DFT results

According to DFT (r2SCAN), Pu2Te4O11Cl2 (space group P-1) has a mean atomic volume of 18.6 A^3/atom. As measured, it has a volume of 18.07 Å³/atom (100 K, diffraction).

At the r2SCAN+rVV10 shifted to the HSE06 gap level, ordered GeTe0.75Se0.25 (space group P2/c) shows a refractive index at 589 nm for light polarized at 35° to a of 3.61, a n (λ = 589 nm, E at 55° to c) of 4.75 and a n (E ∥ b, λ = 589 nm) of 5.19.